DFT results

wurtzite CuCl (P6₃mc), -1.6% [11̄00] uniaxial strain by revPBE (remark: without LO-TO splitting) → top optical phonon 223 cm-1; vs expt.: unstrained CuCl (F-43m): highest zone-centre phonon = 173 cm⁻¹ (single crystal, 80 K, Raman)
Ba2RuNbO6 (P4/mmm) by MACE-MPA-0 (machine-learned potential) (remark: without LO-TO splitting) → top optical phonon 568 cm-1
InGa3S4 (P3m1) by PBE+D3(BJ) (remark: without LO-TO splitting) → top optical phonon 355 cm-1
Fe2CoPdNi4 (Pmmm) by PET-OMat-S (machine-learned potential) (remark: without LO-TO splitting) → top optical phonon 264 cm-1
ZrSn₃S₈ (R3̄m), ε_biax = +1.5% in the (0001) plane by r2SCAN meta-GGA (remark: without LO-TO splitting) → top optical phonon 330 cm-1
wurtzite AlP (P63mc), -3.6% biaxial strain in the (11-20) plane, other dimensions held by DFT-LDA (remark: without LO-TO splitting) → top optical phonon 482 cm-1
SnSc₂Te₄, sheet by PET-OMat-S (machine-learned potential) (remark: without LO-TO splitting) → top optical phonon 238 cm-1
CdZnSeTe (R3m), ε_biax = -3.6% in the (101̄0) plane by Stillinger-Weber (force field) (remark: without LO-TO splitting) → top optical phonon 308 cm-1
ZnIn₂S₄, sheet by PET-MAD-S 1.6 (machine-learned potential) (remark: without LO-TO splitting) → top optical phonon 386 cm-1
YGaN₂ (P3m1) by DFT (PBEsol) (remark: without LO-TO splitting) → top optical phonon 629 cm-1
S (P3121) by DFT (PBE) (remark: without LO-TO splitting) → top optical phonon 486 cm-1; vs expt.: S (orthorhombic (rhombic), Fddd): highest zone-centre phonon = 477 cm⁻¹ (100 K, Raman-active Ag internal mode, Raman scattering)
ScSi₂TaO₈ (I4̄m2) by MACE-MPA-0+D3(BJ) (machine-learned potential) (remark: without LO-TO splitting) → top optical phonon 1016 cm-1
BaAuTeF (P4/nmm) by SevenNet-l3i5 (machine-learned potential) (remark: without LO-TO splitting) → top optical phonon 213 cm-1
1T-SnSe₂ (P3̄m1), +3% shear deformation between [11̄00] and [112̄0] by PBE+D3 (remark: without LO-TO splitting) → top optical phonon 238 cm-1
VSe₂, sheet by CHGNet 0.3.0 (machine-learned potential) (remark: without LO-TO splitting) → top optical phonon 249 cm-1
ordered Sn₀.₂Si₀.₈C (R3m) by SevenNet-l3i5+D3(BJ) (machine-learned potential) (remark: without LO-TO splitting) → top optical phonon 910 cm-1
CuPtAsI (P3m1) by SevenNet-0 (machine-learned potential) (remark: without LO-TO splitting) → top optical phonon 206 cm-1
SrAgNiAs₂ (I4̄m2) by DFT (PBE) (remark: without LO-TO splitting) → top optical phonon 206 cm-1
TiW (Cmmm) by PET-OMat-S (machine-learned potential) (remark: without LO-TO splitting) → top optical phonon 211 cm-1
CaAl₂Si₂ (P3̄m1), ε_biax = +3% in the (0001) plane by DFT (PBEsol) (remark: without LO-TO splitting) → top optical phonon 356 cm-1
ordered HgSe₀.₅Te₀.₅ (P3m1) by Stillinger-Weber (force field) (remark: without LO-TO splitting) → top optical phonon 206 cm-1
Au₂Pb (Fd3̄m), ε_biax = +0.8% in the (001) plane by DFT (PBEsol) (remark: doubtful: the k-mesh, or the interpolation on it, may be too coarse; without LO-TO splitting) → top optical phonon 184 cm-1
Ba2AgSb (Fm-3m) by MACE-MPA-0 (machine-learned potential) (remark: without LO-TO splitting) → top optical phonon 90 cm-1
Sc₃LaB (Pm3̄m), at the lattice parameters of Sc₃LaN by DFT-LDA (remark: without LO-TO splitting) → top optical phonon 543 cm-1